{"compound": "(110)-oriented PtIn5 surface", "space_group": "I4/mcm", "system": "thickness t = 3.5 Å", "method": "vdW-DF-C09", "density of states within about 0.2 eV of the Fermi level [states/eV per atom]": 0.587}
{"compound": "ferroelectric RbH2PO4", "space_group": "Fdd2", "system": "substitutional S impurity at the O site (next to 1 H and 1 P), 1 out of 16", "method": "GGA-PBEsol", "substitution energy [eV]": 3.2}
{"compound": "(0001)-oriented YBiO3 surface", "space_group": "R-3", "system": "thickness t = 19.7 Å", "experiment": "YBiO3 (defective fluorite-type cubic, Fm-3m): smallest direct gap 3.6 eV (film, spectroscopic ellipsometry and optical transmission)", "method": "GGA-PBEsol", "calculated smallest direct gap [eV]": 2.373}
{"compound": "(010)-oriented LiTlZnSe2 surface", "space_group": "C2/m", "system": "thickness t = 4.1 Å", "method": "r2SCAN+SOC", "remark": "doubtful: it includes the strain energy of another functional's geometry", "surface energy [J/m2]": 0.3}
{"compound": "Hf4Zr3C2N5", "space_group": "P1", "system": "neutral Hf vacancy (site 1 of 4), 42-atom cell", "method": "mBEEF", "density of states within about 0.4 eV of the Fermi level [states/eV per atom]": 0.214}
{"compound": "YRuPdSi2", "space_group": "I-4m2", "system": "neutral H interstitial, 25-atom cell", "method": "r²SCAN", "largest shift of a host atom [Å]": 0.089}
{"compound": "Pb3O4", "space_group": "Pbam", "system": "substitutional Zn impurity at the Pb site (site 2 of 2), 1 out of 12", "method": "BEEF-vdW", "remark": "doubtful: this method may have relaxed the cell to another structure than the given one", "substitution energy [eV]": 0.2}
{"compound": "(001)-oriented CoCu8 surface", "space_group": "I4/mmm", "system": "thickness t = 3.6 Å", "method": "GGA-PBEsol", "spin polarisation near the Fermi level [%]": -64.32, "largest spin moment on one atom [μB]": 1.674}
{"compound": "Ta4Mo3", "space_group": "R3m", "system": "Nb substituting for Mo (next to 1 Mo and 7 Ta), 1 in 12", "method": "r²SCAN", "density of states within about 0.4 eV of the Fermi level [states/eV per atom]": 0.860}
{"compound": "(101)-oriented FeCoPd4 surface", "space_group": "P4/mmm", "system": "thickness t = 10.5 Å", "method": "r²SCAN", "calculated band gap [eV]": 0.0}
{"compound": "(11-20)-oriented MgSc4AgZn2 surface", "space_group": "R-3m", "system": "thickness t = 7.2 Å", "method": "r²SCAN", "surface energy [J/m2]": 1.3}
{"compound": "Li2AgAsS4", "space_group": "I-42m", "method": "sX-LDA", "calculated smallest direct gap [eV]": 2.730}
{"compound": "(11-20)-oriented NaCeSe2 surface", "space_group": "R-3m", "system": "thickness t = 12.7 Å", "method": "PBEsol+SOC", "remark": "doubtful: differences from other cells or methods may come from unequal k-meshes, smearings or other settings", "net magnetic moment [μB/atom]": 0.2}
{"compound": "(100)-oriented Ba2ScO4 surface", "space_group": "I4/mmm", "system": "thickness t = 6.2 Å", "method": "r²SCAN", "density of states within about 0.2 eV of the Fermi level [states/eV per atom]": 1.073}
{"compound": "TiTaMoAl", "space_group": "P4mm", "method": "r2SCAN+SOC", "calculated band gap [eV]": 0.0}
{"compound": "WMoSi3C5", "space_group": "R3m", "system": "B substituting for C (next to 1 Mo and 3 Si), 1 in 20", "method": "r²SCAN", "lattice constant a [Å]": 3.115, "lattice constant c [Å]": 40.88, "mean distance from the doped site to its 4 nearest neighbours [Å]": 1.987, "change in volume per atom [%]": 0.804}